Computed values

Within AFQMC on the volume (with the RPA's size correction), BeAg2SiS4 [I-4] is found to have an auxiliary-field QMC bulk modulus B of 77.6 GPa, a volume from auxiliary-field quantum Monte Carlo of 18.95 Å³/atom and a relative change in cell volume on going from DFT to auxiliary-field QMC of -0.8 %.

Within AFQMC on the volume (with the RPA's size correction), ZrZnF6 [Fm-3m] is found to have an auxiliary-field QMC bulk modulus B of 93.7 GPa, a volume from auxiliary-field quantum Monte Carlo of 16.23 Å³/atom and a relative change in cell volume on going from DFT to auxiliary-field QMC of -0.6 %.

T2-Al2MgC2 was studied in AFQMC on the volume (with the RPA's size correction), where its auxiliary-field QMC bulk modulus B equals 138 GPa, its volume from auxiliary-field quantum Monte Carlo equals 11.48 Å³/atom and its relative change in cell volume on going from DFT to auxiliary-field QMC equals 0.7 %. In experiments on it, the volume is 11.49 Å³/atom (298 K, diffraction).

AlScCO [P6_3mc] was studied in AFQMC on the volume (with the RPA's size correction), where its auxiliary-field QMC bulk modulus B equals 190 GPa, its volume from auxiliary-field quantum Monte Carlo equals 11.60 Å³/atom and its relative change in cell volume on going from DFT to auxiliary-field QMC equals 0.0 %. When AlScCO (R-3m) is measured, the volume is 11.55 Å³/atom (293 K, diffraction).